| crystal | symmetry | case | lab value | theory | theoretical direct gap Eg,dir [eV] |
|---|---|---|---|---|---|
| Rb4Pd3Ni3S8 | #5 | - | - | DFT-HSE06 | 2.437 |
| TiSiC2 | #6 | - | - | DFT-r2SCAN | 1.492 |
| InAlSb2 | #156 | +5.4% shear strain between [11-20] and [0001] | - | AM05 | 0.376 |
| zinc-blende AlP | F-43m | +1.6% uniaxial strain along [110] | unstrained AlP (F-43m): smallest direct gap 3.6 eV (298 K, at zone centre) | GW (G₀W₀@PBE) | 4.000 |
| GaAl3N4 | #215 | -3% biaxial strain in the (001) plane | Al0.75Ga0.25N (alloy, wurtzite, P63mc): band gap 5.25 eV (film, 300 K, deep-UV photoluminescence) | HSE06@PBE | 4.527 |
| Mg3CdO4 | #221 | at 6 GPa | - | HSE06@PBE | 5.104 |
| SnSi2 | P3m1 | - | - | DFT-HSE06 | 0.697 |
| TlPbCl2Br | #51 | at 6 GPa | - | DFT-PBEsol | 1.700 |